DFT results

Q: What does DFT-PBEsol give for a Ti_{Nb} center in Ta2NbIr intermetallic (No. 225) (1 in 8)?
A: The mean density of states in a window of roughly ±0.4 eV centred on EF is 0.541 states/eV per atom.

Q: What does DFT (LDA) give for a V_{Nb}^0 center in tantalum niobium carbide TaNbC (No. 10) (24-atom cell)?
A: The mean density of states in a window of roughly ±0.4 eV centred on EF is 0.509 states/eV per atom.

Q: What does SCAN give for the hafnium titanium carbide HfTi2C3 (No. 71)?
A: The mean density of states in a window of roughly ±0.4 eV centred on EF is 0.139 states/eV per atom.

Q: What does DFT (LDA) give for a Ge_{In} center (site 5 of 6) in In6Al2N7As (No. 8) (1 in 12)?
A: The mean density of states in a window of roughly ±0.4 eV centred on EF is 0.113 states/eV per atom.

Q: What does DFT (LDA) give for the niobium tungsten carbide NbW3C4 (No. 221)?
A: The mean density of states in a window of roughly ±0.4 eV centred on EF is 0.451 states/eV per atom, the Hill-averaged shear modulus GH is 193.5 GPa and the Young's modulus E in the Hill approximation is 497.6 GPa.

Task: estimate the DFT-PBE result for Mo substituting for Fe in bcc Fe (Im-3m) (1 in 32) (remark: doubtful).
Answer: mean density of states in a window of roughly ±0.4 eV centred on EF 0.850 states/eV per atom, spin polarization around the Fermi energy 25.85 %, cell spin magnetic moment 67.12 μB and largest atomic spin magnetic moment 2.451 μB

Task: estimate the DFT-PBE result for rutile CrO2 (P42/mnm).
Answer: mean density of states in a window of roughly ±0.4 eV centred on EF 0.285 states/eV per atom, spin polarization around the Fermi energy 99.90 % and largest atomic spin magnetic moment 2.300 μB

Task: estimate the DFT-PBEsol result for an O_{i}^0 center in tungsten chromium boride WCrB8 (No. 12) (30-atom cell).
Answer: mean density of states in a window of roughly ±0.4 eV centred on EF 0.148 states/eV per atom

Task: estimate the revPBE result for Fe2TeO6 (No. 136).
Answer: mean density of states in a window of roughly ±0.4 eV centred on EF 0.402 states/eV per atom, spin polarization around the Fermi energy -44.62 % and largest atomic spin magnetic moment 1.105 μB
When it is measured, the ordered moment is 4.19 μB (powder, for Fe, 4.2 K, neutron diffraction).

Task: estimate the vdW-DF-C09 result for a Br_{S} center (next to 3 Mo) in tantalum molybdenum sulfide TaMoS4 (No. 187) (1 in 16).
Answer: mean density of states in a window of roughly ±0.4 eV centred on EF 0.406 states/eV per atom

Q: What does PBE+D3(BJ) give for I substituting for Te (site 2 of 4) in NbWTe4 (Cm) (1 in 24) (remark: doubtful: the average over energy may be far from the value at the Fermi level itself, and can even change the other way)?
A: The mean density of states in a window of roughly ±0.4 eV centred on EF is 0.442 states/eV per atom.

Q: What does RPBE give for a neutral Ge vacancy (next to 4 Ge) in SnGe7 (P-43m) (32-atom cell)?
A: The mean density of states in a window of roughly ±0.4 eV centred on EF is 0.244 states/eV per atom.

Task: estimate the DFT-PBEsol result for SnSi7C6Ge2 (Pm).
Answer: mean density of states in a window of roughly ±0.4 eV centred on EF 0.121 states/eV per atom

Task: estimate the DFT-PBEsol result for B substituting for C (next to 4 Nb and 2 Ta) in Ta3Nb2C5 (I4/mmm) (20% B).
Answer: mean density of states in a window of roughly ±0.4 eV centred on EF 0.339 states/eV per atom

Task: estimate the DFT-PBE result for P substituting for C in HfC (I4/mmm) (under +1% of biaxial strain in the (001) plane, 6.25% P).
Answer: mean density of states in a window of roughly ±0.4 eV centred on EF 0.153 states/eV per atom

Q: What does PW91 give for a V_{Ta}^0 center in ordered Ta0.5Nb0.5C (No. 166) (28-atom cell)?
A: The mean density of states in a window of roughly ±0.4 eV centred on EF is 0.290 states/eV per atom.

Task: estimate the DFT-PBEsol result for Sn substituting for In in Au3AgIn (P3m1) (1 in 6).
Answer: mean density of states in a window of roughly ±0.4 eV centred on EF 0.329 states/eV per atom

Task: estimate the RPBE result for a Nb_{W} center in ordered Hf0.5Ti0.5W2 (No. 216) (25% Nb).
Answer: mean density of states in a window of roughly ±0.4 eV centred on EF 0.653 states/eV per atom

Task: estimate the PW91 result for PdNiGeSi (No. 25).
Answer: mean density of states in a window of roughly ±0.4 eV centred on EF 0.292 states/eV per atom

Task: estimate the r2SCAN+rVV10 result for an In_{Cd} center in B2 SrCd (25% In).
Answer: mean density of states in a window of roughly ±0.4 eV centred on EF 0.616 states/eV per atom

Task: estimate the DFT-PBEsol result for Ta substituting for Mo in a sheet of SnMoS4 (25% Ta).
Answer: mean density of states in a window of roughly ±0.4 eV centred on EF 0.400 states/eV per atom

Task: estimate the DFT-PBEsol result for CoAl2 intermetallic (No. 164).
Answer: mean density of states in a window of roughly ±0.4 eV centred on EF 0.647 states/eV per atom, spin polarization around the Fermi energy -11.27 % and largest atomic spin magnetic moment 0.444 μB

Q: What does DFT (LDA) give for FeGa2Te4 (P-42m) (remark: not the ground state)?
A: The mean density of states in a window of roughly ±0.4 eV centred on EF is 0.487 states/eV per atom, the spin polarization around the Fermi energy is -61.54 % and the largest atomic spin magnetic moment is 3.298 μB.

Q: What does DFT-PBEsol give for Bi substituting for Ge (2-fold site) in SnSi3C2Ge2 (Pmm2) (under +3% of biaxial strain in the (001) plane (on the ordered crystal's own axes), 12.5% Bi)?
A: The mean density of states in a window of roughly ±0.4 eV centred on EF is 0.223 states/eV per atom.